First-principles data

MgLaLuO4 [Aem2], pressurized to 4 GPa by DFT-r2SCAN => V/N 12.5 Å^3/atom
Fe2S2ClI [Pmm2] by rev-vdW-DF2 => V/N 20.0 Å^3/atom
FePd2Au [P4/mmm], parallel magnetic moments by DFT (LDA) => V/N 14.1 Å^3/atom
LiSnCl3 [P1] by MACE-MPA-0 (machine-learned potential) => V/N 30.0 Å^3/atom
ZrTaN2 [Pmma] by PET-OMAD-S (machine-learned potential) => V/N 11.0 Å^3/atom
laitakarite (Bi4Se3) [R-3m], +2% biaxial strain in the (10-10) plane by r²SCAN+D3(BJ) => V/N 31.3 Å^3/atom [expt.: unstrained Bi4Se3 (R-3m): volume = 30.08 Å³/atom (diffraction)]
Zr4ZnC2Bi [P-6m2] by DFT-r2SCAN => V/N 17.9 Å^3/atom
RaSrBiSbO6 [F-43m] by r²SCAN50 => V/N 15.2 Å^3/atom
Ga5Al3P6As2 [Cm] by DFT-r2SCAN => V/N 20.9 Å^3/atom
MgCd3Zn2Se6 [Cm], -1% biaxial strain parallel to (001) by DFT-PBEsol => V/N 25.6 Å^3/atom
wurtzite CdS, -1% biaxial strain parallel to (10-10) by Stillinger-Weber (force field) => V/N 24.5 Å^3/atom [expt.: unstrained CdS (P63mc): volume = 25.12 Å³/atom (diffraction)]
YFeNi4 [F-43m] by rMS-RPBEl => V/N 13.4 Å^3/atom